Simulation summary

1. YScIn2N4 (R-3m), (11-20) surface, 5.0 Å film: DFT (PBEsol) WF 3.84 eV
2. O2 Sn1 (P6222): DFT (PBE) enthalpy of formation -1.26 eV atom⁻¹ [experiment: O2 Sn1 (tetragonal, P42/mnm): formation enthalpy = -581 kJ/mol (293 K)]
3. Al1 Li1 Se2 (R-3m), neutral Al vacancy, supercell size: 28 atoms: DFT-LDA average displacement of first-nearest-neighbor atoms away from the defect site 0.080 Å, max. displacement of host atoms 0.081 Å
4. monoclinic Ga2O3, (1 0 0) face, 6.0 Å slab: WC electron affinity (EA) 5.09 eV [experiment: electron affinity = 4 eV (single crystal, (100) face, photoemission spectroscopy)]
5. WMoN2 (Pnnm), (100) surface, 9.9 Å film: DFT (PBE) surface energy σ 1.88 J/m2
6. Ge1 Si1 (P3m1), neutral Ge vacancy (next to 1 Ge and 3 Si), supercell size: 32 atoms: DFT (PBEsol) (remark: doubtful) net μ_spin per cell 0.327 μB, largest atomic spin magnetic moment 0.021 μB
7. As1 O8 P1 Sc2 (I-4m2), neutral O vacancy (next to 1 P), supercell size: 36 atoms: r2SCAN meta-GGA calculated largest energy gap near the Fermi level 2.912 eV, calculated E_LUMO − E_HOMO 2.912 eV
8. Re2 S3 Se1 (Pm), Bi atom occupying a Se lattice site, 1 out of 4: PBE+D3(BJ) cell parameter a 5.809 Å, lattice constant b 3.057 Å, unit-cell edge length c 6.415 Å, mean distance between the dopant and its 3 nearest neighbours 2.871 Å, change in average atomic volume 2.095 %
9. B4 Rb4 S3 Se9 (P1): MS2 (remark: doubtful: it includes the strain energy of another functional's geometry) E_mix (ref. RbBSe3 and RbBS3, both P21/c) 0.731 meV per atom
10. monoclinic Ag2CO3, (0 0 1) face, 14.8 Å slab: r2SCAN meta-GGA ionisation energy 6.48 eV
11. Ga4N2PAs (P3m1), neutral Ga vacancy (next to 3 As and 1 P), 32-atom cell: DFT (PBE) electronic DOS in a window of about ±0.4 eV centered on the Fermi energy 0.139 states/eV per atom
12. Pb1 Se1 (Cmcm), 2D form, 2-layer: optB88-vdW (remark: doubtful) directional harmonic mean hole mass ⟨1/mh*⟩⁻¹ 0.153 m_0
13. Al1 In1 N3 Sc1 (P3m1), neutral In-on-Al antisite defect, supercell size: 24 atoms: HSE06 hybrid DFT calculated largest energy gap near the Fermi level 2.929 eV, calculated E_LUMO − E_HOMO 2.929 eV
14. 4H-SiC: HSE06 hybrid DFT calculated direct band gap 4.415 eV [experiment: SiC (cubic, F-43m): smallest direct gap = 6.0 eV (300 K)]
15. ZrTaVSi6 (P2): LDA+SOC (remark: doubtful: it includes the strain energy of another functional's geometry) E_mix (ref. ZrTa2Si6 and ZrV2Si6, both C222) 8.333 meV per atom
16. Ag1 Al2 Li1 Pd4 (R-3m): DFT (PBEsol) electronic DOS in a window of about ±0.4 eV centered on the Fermi energy 0.367 states/eV per atom